Computed values

SrAlGeF (space group P4/nmm) by HSE06 -> computed E_gap 0.0 eV
CaAsP2 (space group P-1) by r²SCAN -> r2SCAN-BTE phonon thermal conductivity at 300 K, maximised over all directions 5.08 W/m-K, κL(isotopically pure)/κL(natural) − 1 (r2SCAN, 300 K) 0.36 %
SrHg2Se2S (space group Cmc21) by ensemble Monte Carlo (on r²SCAN's valleys corrected by HSE06) (remark: with imaginary phonons left out, with the atoms held under strain) -> average electron velocity over the first 50 nm at 100 kV/cm 1.50 10⁷ cm/s, drift velocity of electrons in an electric field of 100 kV/cm 0.76 10⁷ cm/s
NiSO4 (space group Cmcm) by r²SCAN+U+rVV10 -> average volume per atom 11 Å3/atom [experiment: volume 10.68 Å³/atom (diffraction)]
CdInPSe (space group R3m) by strained cells' levels (r²SCAN, without spin-orbit coupling) -> valence-band deformation potential 1.9 eV
CaTaB4 (space group P6/mmm) by r²SCAN -> modulus of rigidity (G) 197 GPa, elastic modulus (E) 445 GPa
GaAlSb2 (space group R3m) by DD-r²SCANH with spin-orbit coupling -> computed E_gap 0.9 eV
La3InTe6 (space group P21212) by r²SCAN+rVV10 (remark: without LO-TO splitting) -> highest-frequency Γ mode without LO–TO splitting 200 1/cm
Zr8N5 (space group P-4m2), (100) surface by r²SCAN -> specific surface energy 1.7 J m⁻²
Sb8Se3S9 (space group P-1) by HSE06 -> average in-plane hole effective mass (HSE06) 0.74 m₀
CdZn2Te3 (space group Cc) by DD-RSH-CAM with spin-orbit coupling -> computed Eg^dir − Eg (DD-RSH-CAM) 0.00 eV
Li3PS4 (space group I-42m) by r²SCAN -> r2SCAN-BTE phonon thermal conductivity at 300 K, maximised over all directions 6.00 W/m-K, κL(isotopically pure)/κL(natural) − 1 (r2SCAN, 300 K) 1.0 %